Calculated properties

When Rb(H2SeO3)(HSeO3) (P212121) (on the r2SCAN structure) is calculated with an optimally tuned hybrid with spin-orbit coupling, the calculated energy gap is 7.16 eV. As measured, it has an optical gap of 4.84 eV (single crystal, 293 K, optical absorption edge).
We ran r2SCAN meta-GGA on hexagonal GeO2 and found that its cell length a is 4.994 Å and its c is 5.689 Å. As measured, it has a = 4.985, c = 5.648 Å (trigonal).
When KV2O4(IO3)3 (Ima2, orthorhombic) is calculated with SCAN, the atomic volume is 14.8 A^3/atom. In the lab, it shows a volume of 15.30 Å³/atom (293 K, diffraction).
We ran DFT-LDA on 3C-SiC (F-43m, cubic) (remark: without LO-TO splitting) and found that its highest Γ-point phonon frequency is 798 cm^-1. In the lab, SiC (F-43m) shows a highest zone-centre phonon of 797.5 cm⁻¹ (3C (zinc blende), 292 K, FTIR reflectance).
We ran r2SCAN meta-GGA on chalcopyrite AgGaSe2 (I-42d) and found that its total (electronic + ionic) dielectric constant is 10.6. Measurements on it find a static permittivity of 10.5 (single crystal, along a, unclamped).
We ran MS2 on RbInS2 (C2/c, monoclinic) and found that its formation energy per atom is -1.02 eV/atom.
We ran r²SCAN+D3 on YB6 (Pm-3m, cubic) and found that its bulk modulus is 183 GPa. In the lab, YB6 (Pm-3m) shows a bulk modulus of 165.9 GPa (cubic CaB6-type, 300 K, synchrotron X-ray diffraction in diamond anvil cell).
When Li2In2GeSe6 (Cc, monoclinic) is calculated with DFT (PBEsol), the cell length a is 12.669 Å, the b-axis lattice constant is 7.463 Å, the c is 12.626 Å and the crystallographic angle β is 110.30 °. Experiment gives it a = 12.723, b = 7.453, c = 12.67 Å (single crystal, 296 K, single-crystal diffraction, on the paper's own axes).
When BeAlSiO4(OH) (P21/c) is calculated with B3LYP (remark: of the electrons alone, at long wavelengths), the index of refraction (n) is 1.63 and the optical birefringence is 0.0194. When it is measured, the refractive index is 1.66 (euclase, at 589 nm, single value) and the size of the birefringence is 0.02 (euclase, at 589 nm).
When rock-salt BaS (Fm-3m, cubic) is calculated with HSE06 hybrid DFT, the cell length a is 6.409 Å. Measurements on it find a = 6.384 Å.
When RbCoF3 (Pm-3m) is calculated with r²SCAN, with PBEsol+U's ε∞, the total (electronic + ionic) dielectric constant is 6.5. In the lab, it shows a static permittivity of 6.32 (infrared reflectivity fit).
We ran revPBE on PrPt (Pnma, orthorhombic) and found that its cell length a is 7.498 Å, its b-axis lattice constant is 4.662 Å and its c is 5.823 Å.
We ran DFT (PBE) on B1 YbAs and found that its atomic volume is 24.5 A^3/atom. As measured, it has a volume of 23.12 Å³/atom (diffraction).
We ran PBE0 on wurtzite ZnS (P63mc, hexagonal) and found that its elastic stiffness c33 is 145 GPa, its elastic stiffness c44 is 29.3 GPa and its elastic stiffness c66 is 33.8 GPa. Experimentally, ZnS (P63mc) has a C33 of 140.8 GPa, a C44 of 28.6 GPa and a C66 of 32.4 GPa.
When Pb2NbO2(SeO3)2Cl (P21) is calculated with DFT (PBEsol), the cell length a is 8.570 Å, the b-axis lattice constant is 5.407 Å, the c is 10.715 Å and the crystallographic angle β is 111.90 °.
We ran r²SCAN+D3 on Nd2Zr2O7 (Fd-3m) and found that its formation energy per atom is -3.78 eV/atom. In experiments on it, the formation enthalpy is -967.24 kcal/mol (298 K).
We ran r²SCAN+rVV10 with independent particles and HSE06's gap, where absorption reaches 1 per μm on NaCl-type RbBr (geometry: r2SCAN-rVV10) and found that its calculated optical band gap is 5.54 eV. Experiment gives RbBr (Fm-3m) a band gap of 7.2 eV (NaCl structure).
We ran revPBE on wurtzite ZnO (P63mc) and found that its bulk modulus is 120 GPa. Measurements on it find a bulk modulus of 143.58 GPa (wurtzite, single crystal, 293 K, adiabatic, Hill average, ultrasonic pulse).
We ran PBE+U on Co2SiO4 (Pnma, orthorhombic) and found that its cell length a is 10.436 Å, its b-axis lattice constant is 6.087 Å and its c is 4.843 Å. Measurements on Co2SiO4 (Pnma) find a = 10.3 Å (diffraction, on the paper's own axes).
We ran RPA on zabuyelite (Li2CO3) (C2/c) (on the r2SCAN structure) and found that its formation energy per atom is -2.05 eV/atom. As measured, Li2CO3 (C2/c) has a formation enthalpy of -1200 kJ/mol (thermochemical compilation).
We ran PBE0 on perovskite PrScO3 (remark: 4f levels left out) and found that its calculated energy gap is 6.86 eV. In the lab, PrScO3 (Pnma) shows a band gap of 4.74 eV.
We ran G0W0 and the Bethe-Salpeter equation, for the lowest exciton, which may be dark or indirect on SrMg3SiN4 (I41/a) (on the r2SCAN structure) (remark: estimated for the indirect exciton, with the direct one at 4.36 eV) and found that its calculated optical band gap is 4.02 eV. When it is measured, the band gap is 3.9 eV (approximate).
We ran PBE+D3 on CsGdZnTe3 (Cmcm, orthorhombic) and found that its cell length a is 4.378 Å, its b-axis lattice constant is 16.686 Å and its c is 11.618 Å. In experiments on it, a = 4.416, b = 16.715, c = 11.699 Å (153 K, X-ray diffraction, on the paper's own axes).
When Fe2Ge3 (P-4c2, tetragonal) is calculated with vdW-DF-cx, the cell length a is 5.477 Å and the c is 8.870 Å. Experiment gives it a = 5.585, c = 8.94 Å.
When NaCl-type NaBr is calculated with vdW-DF3-opt2, the calculated energy gap is 4.07 eV. Experimentally, it has a band gap of 7.7 eV (single crystal).
We ran PET-OMat (a learned potential that was trained on PBE), at its own relaxed structure and not DFT's on B2 HoRh and found that its formation energy per atom is -0.88 eV/atom. Experimentally, it has a formation enthalpy of -174 kJ/mol (298 K, high temperature calorimetry).
When C14 HfMn2 (P63/mmc) is calculated with r²SCAN+D4 (remark: in its own antiferromagnetic order), the magnetic moment is 0.00 μB/atom.
When orthorhombic SiS2 (Ibam, orthorhombic) is calculated with B3LYP (remark: it relaxed far from the starting structure), the formation energy per atom is -0.77 eV/atom. In the lab, SiS2 (Ibam) shows a formation enthalpy of -0.88 eV/atom (298 K, thermochemical tables).
When monoclinic Ga2S3 (Cc, monoclinic) is calculated with PBE+D3, the atomic volume is 21.4 A^3/atom. In experiments on Ga2S3 (Cc), the volume is 21.34 Å³/atom (294 K, diffraction).
We ran HSE06 hybrid DFT on thiospinel CuV2S4 and found that its calculated energy gap is 0.00 eV. Experiment gives CuV2S4 (Fd-3m) a band gap of 0 eV (spinel, a metal, no gap).
We ran DFT-LDA on BiMnO3 (C2/c, monoclinic) and found that its atomic volume is 11.3 A^3/atom.
We ran vdW-DF-cx on D03 Fe3Ga and found that its magnetic moment is 1.49 μB/atom.